When Sr2BaGe3O9 (space group P4/mmm, no. 123) (under biaxial strain of +1.5% in the (110) plane) is calculated with r2SCAN+D3(BJ), the theoretical band-gap energy is 0.18 eV.
When NbScTe4 (space group P-6m2, no. 187) is calculated with PBE+D3(BJ), the density of electronic states g(E) within roughly 0.2 eV on either side of the Fermi level is 0.998 states/eV per atom, the second-order elastic constant C11 is 53.11 GPa, the second-order elastic constant C12 is 55.73 GPa, the second-order elastic constant C13 is 17.10 GPa, the second-order elastic constant C33 is 54.60 GPa and the second-order elastic constant C44 is 11.67 GPa.
When Zn2Cd4S3Se3 (space group P3m1, no. 156) (+1.5% shear, axes [11-20] and [0001]) is calculated with Stillinger-Weber (force field), the E_strain is 0.545 meV per atom and the shear stress τ is 0.479 GPa.
In experiments on unstrained NiAl (CsCl structure, Pm-3m), the band gap is 0 eV (metallic, no gap). We ran DFT-r2SCAN on B2 NiAl (space group Pm-3m) (+2% uniaxial strain along [111]) and found that its theoretical band-gap energy is 0.00 eV.
When WGe (space group P2_13, no. 198) (keeping the RuGe lattice) is calculated with DFT-PBEsol, the theoretical band-gap energy is 0.00 eV.
When Fe4AsPCl2 (space group P4mm) (spins ferromagnetic) is calculated with vdW-DF-cx, the density of electronic states g(E) within roughly 0.4 eV on either side of the Fermi level is 0.625 states/eV per atom, the degree of spin polarisation around EF is -6.07 % and the largest atomic spin magnetic moment is 2.282 μB.
When BaAs2 (space group P6/mmm) is calculated with DFT-PBEsol, the ΔEf is -0.77 eV atom⁻¹.
When ScAlGa6O12 (space group P1) (+1.5% biaxial strain in the (001) plane, other dimensions held) is calculated with DFT-PBE, the theoretical Eg^dir is 2.408 eV.
We ran PET-MAD-S 1.6 (machine-learned potential) on GeSi3O8 (space group C2, no. 5) (uniaxial strain ∥ [010]: -1.5%, transverse dimensions constant) and found that its E_strain is 0.502 meV per atom and its applied uniaxial stress (σ > 0 for tension) is -0.738 GPa.
We ran DFT-r2SCAN on Ta2S5 (space group I4/mmm, no. 139) (at p = 3 GPa) and found that its crystallographic density Dx is 3.853 g/cm3, its ⟨dNN⟩ is 2.290 Å and its smallest separation between any tantalum atom and another atom is 2.235 Å.
We ran DFT-HSE06 on NiSb3 (space group Im-3) and found that its theoretical band-gap energy is 0.00 eV.
When WSiC2 (space group P6_3mc, no. 186) is calculated with DFT-r2SCAN, the lowest zone-center optical phonon frequency (negative if imaginary) is 54.50 cm^-1.
When Ge4SSe3 (space group Pm, no. 6) is calculated with rev-vdW-DF2, the average electron effective mass is 0.25 m_0.
We ran DFT-PBEsol on WP2 (space group C2/m, no. 12) (under biaxial strain of -1.5% in the (001) plane) and found that its density of electronic states g(E) within roughly 0.2 eV on either side of the Fermi level is 0.263 states/eV per atom.
When In2Sc2YN5 (space group Immm, no. 71) (+1.6% (001) biaxial strain, out-of-plane dimension fixed) is calculated with DFT-PBE, the E_strain is 8.237 meV per atom and the mean in-plane normal stress in the tension-positive convention is 6.215 GPa.
When AgCuCl2 (space group P3m1) is calculated with DFT (LDA), the hole effective mass mh* harmonically averaged over directions is 0.652 m_0, the G_VRH is 6.63 GPa, the VRH-averaged elastic modulus E is 19.11 GPa, the second-order elastic constant C11 is 56.02 GPa and the second-order elastic constant C12 is 45.32 GPa.
When Al2GaLuO6 (space group R3, no. 146) is calculated with DFT-PBEsol, the theoretical Eg^dir is 4.325 eV.
When AlGaIn6N8 (space group Pm, no. 6) (-1.5% (001) biaxial strain, out-of-plane dimension fixed) is calculated with SevenNet-l3i5+D3(BJ) (machine-learned potential), the E_strain is 6.897 meV per atom and the mean in-plane normal stress in the tension-positive convention is -5.223 GPa.
We ran WC on FeTi4S8 (space group F-43m, no. 216) (remark: doubtful: it includes the strain energy of another functional's geometry) and found that its ΔEf is -1.34 eV atom⁻¹.
We ran RPBE on PtRu (space group P4/mmm, no. 123) and found that its V/N is 14.9 A^3/atom.
When SnMnBa2O6 (space group P-3m1, no. 164) (-0.5% [0001] uniaxial strain) is calculated with DFT-PBE, the total magnetic moment per atom is 0.30 μB/atom.
Experimentally, unstrained MgTe (phase not stated) has a band gap of 3.5 eV (approximate). When MgTe (space group P6_3mc, no. 186) (+2% [11-20] uniaxial strain) is calculated with HSE06@PBE, the theoretical band-gap energy is 3.18 eV.
When Al4ZnMgO8 (space group F-43m, no. 216) (+1.5% (111) biaxial strain, out-of-plane dimension fixed) is calculated with DFT-PBEsol, the hole effective mass mh* harmonically averaged over directions is 1.024 m_0, the E_strain is 5.840 meV per atom and the mean in-plane normal stress in the tension-positive convention is 6.834 GPa.
When SnTe (space group P6_3/mmc, no. 194) (relaxed from the NiAs structure type) is calculated with MS2, the density of electronic states g(E) within roughly 0.2 eV on either side of the Fermi level is 0.188 states/eV per atom and the average electron speed at the Fermi level is 6.144 10⁵ m/s.
In experiments on ZrSiO4 (amorphous), the band gap is 6.0 eV. When ZrSiO4 (space group Pmn21) is calculated with DFT-PBEsol, the theoretical band-gap energy is 2.51 eV.
When Sr3Hf3In2C2 (space group P-4m2) is calculated with PET-OMat-S (machine-learned potential), the ΔEf is -0.01 eV atom⁻¹.
We ran PBEsol+D3 on SnSi4C5 (space group I-4m2, no. 119) (+1.8% shear, axes [100] and [001]) and found that its hole effective mass mh* harmonically averaged over directions is 0.535 m_0, its E_strain is 2.240 meV per atom and its shear stress τ is 3.487 GPa.
We ran DFT-PBEsol on Si5C4Ge (space group Imm2, no. 44) (-1% [010] uniaxial strain) and found that its density of electronic states g(E) within roughly 0.2 eV on either side of the Fermi level is 0.091 states/eV per atom, its E_strain is 1.024 meV per atom and its applied uniaxial stress (σ > 0 for tension) is -2.527 GPa.
When SnBi2FeO6 (space group Cm, no. 8) is calculated with DFT-r2SCAN (remark: not the ground state; doubtful: it includes the strain energy of another functional's geometry), the ΔEf is -1.37 eV atom⁻¹.
In experiments on InN (P63mc), the volume is 15.39 Å³/atom (diffraction). When InN (space group P-6m2) is calculated with DFT-PBE, the V/N is 13.8 A^3/atom.
We ran DFT-PBE on Co2ZrSi2 (space group I4/mmm) (+1.5% uniaxial strain along [001]) and found that its density of electronic states g(E) within roughly 0.2 eV on either side of the Fermi level is 0.510 states/eV per atom, its E_strain is 2.306 meV per atom and its applied uniaxial stress (σ > 0 for tension) is 3.835 GPa.
We ran GFN1-xTB (tight binding) on SnGe4Si (space group P3m1, no. 156) (under biaxial strain of -0.75% in the (11-20) plane) and found that its V/N is 24.9 A^3/atom.